HSE06@PBE predicts that the (001) face of orthorhombic GaCl2 (gallium dichloride) [Pnna] (9.5-Å-thick slab) has an EA of 2.76 eV.

GGA-PBE predicts that the (110) surface of YScN2 [P4/mmm] (9.5 Å film) has an EA of 3.01 eV.

LDA gives a sheet of Pb5SnO6 [Pm] (1 layer) (remark: doubtful) an EA of 2.19 eV.

GGA-PBEsol gives the (100) face of orthorhombic Li2GeO3 (lithium metagermanate) [Cmc2_1] (4.8-Å-thick slab) an EA of 2.38 eV.

vdW-DF-cx predicts that the (11-20) trigonal As3 Ga2 In1 surface [P3m1] (8.3-Å-thick slab) has an EA of 3.91 eV.

HSE06@PBE gives a two-dimensional structure of rhombohedral Ga2 Se1 Te1 [R3m] (3-layer-thick film) (remark: doubtful) an EA of 3.64 eV.

BLYP gives the (11-20) rhombohedral Al1 Ga2 In2 Sb5 surface [R3m] (9.0-Å-thick slab) an EA of 3.43 eV.

HSE gives a two-dimensional structure of monoclinic Hf2 S3 Se3 Ti1 [Cm] (2-layer-thick film) an EA of 5.14 eV.

r²SCAN predicts that the (100) tetragonal lanthanum oxychloride surface [P4/nmm] (6.2-Å-thick slab) has an EA of 1.23 eV.

GGA-PBEsol predicts that the (100) surface of SiGe [Iba2] (10.2 Å film, hydrogen-capped) has an EA of 4.00 eV.

GGA-PBEsol gives the (010) monoclinic Cd4 Se1 Te3 surface [Cm] (4.6-Å-thick slab) an EA of 3.29 eV.

LDA gives a two-dimensional structure of γ-indium monoselenide [R3m] (2-layer-thick film) an EA of 4.77 eV. In the lab, InSe (layered, R3m) shows an electron affinity of 4.45 eV (few layers).

LDA gives the (11-20) rhombohedral Cd1 Mg1 S2 surface [R3m] (4.1-Å-thick slab) an EA of 3.87 eV.

r²SCAN gives the (001) face of anhydrite (calcium sulfate) (10.5-Å-thick slab) an EA of 1.13 eV.

GGA-PBE gives a sheet of BaZrPCl (remark: doubtful) an EA of 3.28 eV.

SCAN gives a two-dimensional structure of rhombohedral chromium tribromide (1-layer slab) an EA of 4.56 eV.

PBE+D3(BJ) gives a two-dimensional structure of rhombohedral Sb2 Se2 Te1 [R3m] (3-layer-thick film) (remark: doubtful) an EA of 5.30 eV.

GGA-PBEsol gives the (010) surface of α-PbF2 [Pnma] (3.9 Å film) an EA of 2.29 eV.

r²SCAN+D3(BJ) predicts that a two-dimensional structure of 4H-tin disulfide (4-layer-thick film) has an EA of 5.27 eV. When SnS2 (P-3m1) is measured, the electron affinity is 4.16 eV (single crystal, 300 K, slight surface contamination, possible band bending, XPS and IPES).

LDA predicts that the (001) monoclinic Al1 Ga1 In1 N3 surface [P2_1] (4.9-Å-thick slab) has an EA of 4.78 eV.

LDA gives a (110)-oriented film of BN (boron nitride) (thickness t ≈ 9 Å) an EA of 4.67 eV.

HSE06@PBE predicts that the (11-20) ferroelectric lithium niobate surface [R3c] (5.2-Å-thick slab) has an EA of 2.65 eV. In experiments on LiNbO3 (R3c), the electron affinity is 1.5 eV.

HSE predicts that the (100) tetragonal Cs2 F1 I1 surface [P4/mbm] (4.4-Å-thick slab) has an EA of 0.95 eV.

LDA gives the (110) face of cubic C (carbon) [Fd-3m] (d_slab = 18.9 Å, hydrogen termination) an EA of 1.13 eV.

r²SCAN+rVV10 predicts that the (0001) surface of alpha-quartz SiO2 [P3121] (11.0 Å film) has an EA of 4.57 eV. Experiment gives SiO2 (amorphous) an electron affinity of 0.9 eV (300 K, approximate).

GGA-PBEsol gives the (100) tetragonal As3 In5 Sb2 surface [I-4m2] (4.4-Å-thick slab) an EA of 3.84 eV.

PBE+D3 gives the (001) surface of Sn2GeSi [C2/m] (7.5 Å film, hydrogen-capped) an EA of 4.11 eV.

GGA-PBE predicts that the (110) tetragonal Hg1 Na2 O2 surface [I4/mmm] (9.8-Å-thick slab) has an EA of 3.00 eV.

GGA-PBEsol gives the (110) rock-salt potassium fluoride surface (5.6-Å-thick slab) an EA of 0.99 eV.

GGA-PBE predicts that the (001) scheelite-type calcium molybdate surface [I4_1/a] (5.8-Å-thick slab) has an EA of 3.81 eV.

LDA predicts that a two-dimensional structure of trigonal MgAl2H8 (magnesium alanate) [P-3m1] (1-layer slab) has an EA of 3.45 eV.

GGA-PBEsol gives the (11-20) trigonal Al2 Ca1 Pb1 Si1 surface [P3m1] (4.3-Å-thick slab) an EA of 3.57 eV.